MgPb$_{2}$SSe$_{2}$ (#164) | DFT-PBE | calculated minimum vertical band gap: 0.656 eV
zinc blende ZnS (#216) | HSE06@PBE | calculated minimum vertical band gap: 3.401 eV; vs experiment: band gap = 3.6 eV (sphalerite, at Γ)
MgZnO2 (R-3m) | DFT (LDA) | calculated minimum vertical band gap: 3.194 eV; vs experiment: MgZnO2 (alloy, P63mc): band gap = 4.5 eV (film)
Pb$_{2}$BiTaO$_{6}$ (#38), -1% biaxial strain parallel to (001) | HSE06@PBE (remark: doubtful: the step to a band edge, which was taken from another method's bands, may not hold here) | calculated minimum vertical band gap: 2.641 eV
GaTaC$_{2}$ (#186) | DFT-PBE | calculated minimum vertical band gap: 1.144 eV
ordered Ba$_{0.8}$Ca$_{0.2}$SnO$_{3}$ (#123) | DFT (LDA) | calculated minimum vertical band gap: 1.778 eV
ordered Cd$_{0.5}$Hg$_{0.5}$ZrS$_{3}$ (#155), (0001)-plane biaxial strain: +1.6%, cell clamped out of plane | PBE0@PBE | calculated minimum vertical band gap: 2.919 eV
ordered MgS$_{0.5}$Se$_{0.5}$ (#156) | PBE0 | calculated minimum vertical band gap: 4.429 eV
Bi5SbSe2Te7 (P3m1), +1% biaxial strain in the (0001) plane | HSE06@PBE | calculated minimum vertical band gap: 0.307 eV
titanium orthosilicate (#5), +1% biaxial strain parallel to (001) | HSEsol | calculated minimum vertical band gap: 5.413 eV
MgSn7O8 (I4mm), +5.4% shear strain between [100] and [001] | PBE+D3(BJ) (remark: doubtful: the gap is so narrow that the bands may be crossed or inverted) | calculated minimum vertical band gap: 1.204 eV
PbHfO$_{2}$S (#123) | optB88-vdW | calculated minimum vertical band gap: 1.589 eV
GeS2 (P42/nmc) | GW (G0W0 from PBE) | calculated minimum vertical band gap: 2.337 eV
ordered Zn$_{0.5}$Cd$_{0.5}$Se$_{0.75}$Te$_{0.25}$ (#156) | HSE06@PBE | calculated minimum vertical band gap: 1.350 eV
WMoS3Se (Cm), -3% biaxial strain in the (100) plane | PBE+D3(BJ) | calculated minimum vertical band gap: 1.128 eV
cubic perovskite barium titanate, +1.5% biaxial strain parallel to (110) | GW (G0W0 from LDA) | calculated minimum vertical band gap: 3.092 eV; vs experiment: unstrained BaTiO3 (Pm-3m): band gap = 3.41 eV (thermal gap from high-temperature equilibrium conductivity (above 600 C), conductivity minimum vs PO2)
NaInS2 (Pna21) | PBE0@PBE | calculated minimum vertical band gap: 3.846 eV
galena (PbS) (Fm-3m) | DFT (LDA) (remark: doubtful: the gap is so narrow that the bands may be crossed or inverted) | calculated minimum vertical band gap: 0.036 eV; vs experiment: smallest direct gap = 0.41 eV (rocksalt, 300 K, direct)
ordered ZnSe$_{0.5}$Te$_{0.5}$ (#156), under uniaxial strain of -2.4% in the [0001] direction | DFT-r2SCAN | calculated minimum vertical band gap: 1.107 eV; vs experiment: unstrained ZnSe0.5Te0.5 (alloy, F-43m): band gap = 2.12 eV
α-gallium oxide, uniaxially strained by +2% along [0001], zero transverse strain | HSE06@PBE | calculated minimum vertical band gap: 4.367 eV; vs experiment: unstrained Ga2O3 (corundum, R-3c): smallest direct gap = 5.32 eV
ordered In$_{0.5}$Al$_{1.5}$O$_{3}$ (#146), in the GaAl$_{3}$O$_{6}$ lattice | DFT-PBE | calculated minimum vertical band gap: 4.305 eV
rutile tin dioxide (#136), under +1.2% shear between [001] and [100] | GW (G0W0 from PBE) | calculated minimum vertical band gap: 2.276 eV; vs experiment: SnO2 (P42/mnm): band gap = 3.5 eV (n-type electrode)
anatase-type zirconia | DFT-PBE | calculated minimum vertical band gap: 4.106 eV; vs experiment: ZrO2 (monoclinic, P21/c): smallest direct gap = 5.3 eV (electron energy loss spectroscopy)
molybdenum diselenide, 2D slab | DFT-HSE06 | calculated minimum vertical band gap: 2.159 eV